First-principles data

Calculations on OsSrNa2O6 (space group P2_1/c, no. 14) with r2SCAN meta-GGA yield a minimum Os–O interatomic distance of 1.84 Å, a minimum Na–O interatomic distance of 2.33 Å and a minimum Sr–O interatomic distance of 2.41 Å. Calculations on Mg3CaSi3O10 (space group P-1, no. 2) with r2SCAN meta-GGA yield an E_form of -3.09 eV/atom. With r2SCAN meta-GGA, we obtain for the 119Sn Mössbauer spectrum of Sr2Ag6Sn (space group P-3m1) an isomer shift (IS) at the Sn site relative to CaSnO3 or SnO2 of 1.87 mm/s, a quadrupole splitting ΔE_Q of Sn of -0.79 mm/s, a principal EFG component V_zz at the Sn site of 9.50 ×10²¹ V/m² and an EFG asymmetry parameter η at the Sn site of 0.00. With r2SCAN meta-GGA, we obtain for Zn4La (space group I4/mmm, no. 139) an E_form of -0.37 eV/atom. As measured, Zn4La (Cmcm) has a formation enthalpy of -162 kJ/mol (give or take 0.031, at 298 K, by solution calorimetry in tin). Calculations on U3AgK4S8 (space group R-3m, no. 166) with r²SCAN+rVV10 yield a minimum U–S interatomic distance of 2.74 Å, a minimum Ag–S interatomic distance of 2.85 Å and a minimum K–S interatomic distance of 3.11 Å. With r²SCAN+rVV10, we obtain for LaLiCs2I6 (space group P-3m1, no. 164) a ⟨V_Bader⟩(Cs) of 43.6 Å³, a ⟨V_Bader⟩(Li) of 4.2 Å³, a ⟨V_Bader⟩(La) of 22.3 Å³ and a ⟨V_Bader⟩(I) of 53.7 Å³. Calculations on ZnNi6Mo (space group P4/mmm, no. 123) with r2SCAN meta-GGA yield an interband ε_2 at 0.5 eV of 54, an interband ε_2 at 0.75 eV of 91, an interband ε_2 at 1 eV of 67, an interband ε_2 at 1.25 eV of 55, an interband ε_2 at 1.5 eV of 66 and an interband ε_2 at 2 eV of 38. Calculations on UPbO4 (space group C2/c, no. 15) with r2SCAN meta-GGA yield an E_form of -2.67 eV/atom.